Computed values

Compound  Space group  Functional  Remark  E_form [eV per atom]  expt.
YLuZr6Cu4  I4mm  DFT-PBEsol  -  -0.11  -
orthorhombic NbTaO5  #26  DFT-PBEsol  -  -2.75  -
La2Sc4As2S  Cm  r2SCAN+D3(BJ)  -  -1.19  -
tetragonal LaSb  #123  rSCAN  doubtful: it includes the strain energy of another functional's geometry  -1.21  LaSb (Fm-3m): formation enthalpy = -261.1 kJ/mol (300 K, direct-reaction isoperibol calorimetry)
trigonal Sn3WSe8  #156  DFT (LDA)  doubtful: it includes the strain energy of another functional's geometry  -0.25  -
monoclinic AlB3N3As  #6  LAK  doubtful: it includes the strain energy of another functional's geometry  -0.57  -
MgCu2SnS4  P-42m  DFT-r2SCAN  -  -0.74  -
tetragonal Co3V  #139  DFT-r2SCAN  doubtful: it includes the strain energy of another functional's geometry  -0.04  -
monoclinic AlGa4BN4Sb2  #8  DFT-PBEsol  -  -0.11  -
monoclinic Cs2Te5  #12  DFT (LDA)  doubtful: it includes the strain energy of another functional's geometry  -0.53  -
monoclinic NS3F  #7  SOGGA11  doubtful: it includes the strain energy of another functional's geometry  0.07  -
tetragonal Ag12MoCr2  #87  DFT-r2SCAN  doubtful  0.25  -
monoclinic TiBaS4  #15  SevenNet-l3i5 (machine-learned potential)  -  -1.32  -
hexagonal RuY  #194  DFT-HSE06  -  -0.37  -
GaAl4N2As3  R3m  PET-OMat-S (machine-learned potential)  -  -0.36  -
monoclinic Zn2MgCa3N2P2  #6  r2SCAN+D4  doubtful: it includes the strain energy of another functional's geometry  -0.93  -
CdAu4As2  R-3m  DFT-HSE06  doubtful: it includes the strain energy of another functional's geometry  0.14  -
monoclinic SnGeSSe3  #11  optPBE-vdW  -  -0.25  -
trigonal Mo3NbCN3  #156  DFT-HSE06  doubtful: it includes the strain energy of another functional's geometry  -0.48  -
rhombohedral PbRbK3P2  #160  PET-MAD-S 1.6 (machine-learned potential)  -  -0.20  -
orthorhombic Al7Lu3  #65  DFT-PBEsol  -  -0.29  -
Hg2Pt2Ga  C2/c  DFT-r2SCAN  -  -0.23  -
monoclinic Al4Ga8AsPSb10  #8  PET-OMAD-S (machine-learned potential)  -  -0.13  -
NiPbF6  R-3  DFT-HSE06  -  -2.16  -